crystal; symmetry; system; theory; remark; result; lab value
B₄As₃N; P4̄3m; -; DFT-LDA; -; theoretical Eg 0.32 eV; -
PtCo₂V; P4/mmm; -; SevenNet-0 (machine-learned potential); -; lowest ω_opt(Γ) (< 0 if imaginary) -79.16 cm⁻¹; -
Cd₃Au₂Sc₂; R3̄m; -; DFT (PBEsol); -; DOS near EF (about ±0.2 eV) 0.438 states/eV per atom; -
FeRb₂F₅; P4/mmm; -; HSE06 hybrid DFT; -; cell volume per atom 19.7 Å³ per atom; FeRb2F5 (Pnma): volume = 16.48 Å³/atom (diffraction)
MnSr₂Br₆; R3̄; in the Ca₂MnBr₆ lattice; HLE17; -; magnetic moment 0.56 μB/atom; -
Al₂Ni₅Co; I4/mmm; -; HSE06 hybrid DFT; -; magnetic moment 0.51 μB/atom; -
Mn₂Na₂NiO₆; R3; in the NiAg₂Mn₂O₆ lattice; HSE06 hybrid DFT; -; maximum local spin moment 2.991 μ_B; -
ordered Cd₀.₈Mg₀.₂Se; I4̄; -; DFT-LDA; -; orientationally averaged effective hole mass (harmonic average) 0.205 m_e; -
paraelectric barium aluminate; -; +2.4% equibiaxial strain in (0001), other strain components zero; rigid-ion Morse (force field); -; "ΔE vs. the undeformed cell 9.614 meV/atom; average in-plane normal stress (+ tensile, − compressive) 4.094 GPa"; -
CrCa₂P₃; P1̄; -; DFT (PBEsol); -; bulk modulus 52 GPa; -
ScPd2Ga7; I4/mmm; -; SevenNet-0 (machine-learned potential); -; cell volume per atom 17.8 Å³ per atom; -
Co₄Fe₈SiGe₃; P4̄3m; -; AM05; doubtful: it includes the strain energy of another functional's geometry; ΔEf -0.26 eV atom⁻¹; -
Ti3Ta2NbGe4; Amm2; +2% biaxial strain in the (001) plane, other dimensions held; DFT (PBEsol); -; "DOS near EF (about ±0.2 eV) 0.377 states/eV per atom; ΔE vs. the undeformed cell 13.82 meV/atom; average in-plane normal stress (+ tensile, − compressive) 7.155 GPa"; -
Sc₆CSb; R3̄; -; r2SCAN meta-GGA; -; DOS near EF (about ±0.2 eV) 1.194 states/eV per atom; -
Ni₃Co₅Pt₂; P3m1; under 5 GPa; BEEF-vdW; -; cell volume per atom 12.0 Å³ per atom; -
BaPbHgO2Br2; Cm; -; MACE-MPA-0+D3(BJ) (machine-learned potential); -; cell volume per atom 25.2 Å³ per atom; -